Computed values

When the (010) surface of MgZn2SeTe2 (space group Imm2) (4.3 Å film) is calculated with PBE, the electron affinity is 3.59 eV.
We ran rev-vdW-DF2 on an atomically thin sheet of ordered PtS0.5Se1.5 (space group Pm, #6) (1 monolayer) (remark: doubtful) and found that its electron affinity is 4.49 eV.
When a Ca1 S3 Zr1(0 1 0) slab (space group Pnma, #62) (7.4 Å thick) is calculated with PBEsol, the electron affinity is 4.12 eV.
We ran PBE+D3(BJ) on an atomically thin sheet of Cd1 O4 Sn3 (space group Amm2, #38) (2-layer stack) (remark: doubtful) and found that its electron affinity is 4.32 eV.
When a Hf1 O4 Si1(0 1 0) slab (space group Cmmm, #65) (6.6 Å thick) is calculated with PBEsol, the electron affinity is 5.32 eV.
We ran HSE06 on the (110) surface of ThSiO4 (space group I41/amd) (10.1 Å film) and found that its electron affinity is 2.27 eV.
We ran HSE06 on an atomically thin sheet of 2H-WSSe (space group P63mc, #186) (1 monolayer) (remark: doubtful) and found that its electron affinity is 3.07 eV.
We ran LDA on an As1 Ga4 P2 Sb1(0 1 0) slab (space group Cm, #8) (10.0 Å thick) and found that its electron affinity is 4.41 eV.
When a Cs2 I6 Pd1(1 0 0) slab (space group I4/mmm, #139) (8.9 Å thick) is calculated with HSE06@PBE, the electron affinity is 4.84 eV.
In experiments on PbSe (Fm-3m), the electron affinity is 4.2 eV. When a rock-salt PbSe(0 0 1) slab (12.5 Å thick) is calculated with rSCAN, the electron affinity is 3.35 eV.
When an atomically thin sheet of Mg1 O2 Pb1 (space group P4mm, #99) (4-layer stack) is calculated with LDA (remark: doubtful), the electron affinity is 2.86 eV.
When an As1 Ga1 In1 P1(11-20) slab (space group R3m, #160) (6.2 Å thick) is calculated with HSE06@PBE, the electron affinity is 4.39 eV.
We ran LDA on an atomically thin sheet of Hf1 S4 Sn1 (space group C2/m, #12) (1 monolayer) and found that its electron affinity is 6.58 eV.
When GeS (Pnma) is measured, the electron affinity is 4.11 eV (photoemission ionisation energy minus band gap). We ran rVV10 on an atomically thin sheet of orthorhombic GeS (space group Pnma, #62) (3-layer stack) and found that its electron affinity is 3.61 eV.
We ran HSE06@PBE on an Al3 As2 Ga3 P1 Sb3(10-10) slab (space group P31m, #157) (18.8 Å thick) and found that its electron affinity is 3.82 eV.
When a Hf1 Pt1 Si1(1 1 0) slab (space group F-43m, #216) (4.3 Å thick) is calculated with PBE, the electron affinity is 3.89 eV.
When a monoclinic AlGaO3(1 0 0) slab (17.7 Å thick) is calculated with PBE, the electron affinity is 3.84 eV.
We ran PBEsol on a Ge1 N4 Si2(0 1 0) slab (space group P21/m, #11) (7.4 Å thick) and found that its electron affinity is 4.80 eV.
When an atomically thin sheet of I2 Pb1 (space group Cmce, #64) (3-layer stack) is calculated with rSCAN, the electron affinity is 3.77 eV.
When an atomically thin sheet of Mo1 Se1 Te1 (space group P-3m1, #164) (3-layer stack) is calculated with HSE06@PBE (remark: doubtful), the electron affinity is 3.36 eV.
When an atomically thin sheet of Bi2 Te3 is calculated with WC, the electron affinity is 4.44 eV.
We ran HSE06 on the (100) surface of In3PAs2 (space group Imm2) (6.4 Å film) and found that its electron affinity is 4.31 eV.
We ran PBEsol on an Al2 Se3(0 1 0) slab (space group Cc, #9) (10.0 Å thick) and found that its electron affinity is 4.14 eV.
We ran SCAN on a (11-20) film of LaLuO3 (about 8 Å thick (on the ordered crystal's own axes), with Y for the outermost La) and found that its electron affinity is 1.54 eV.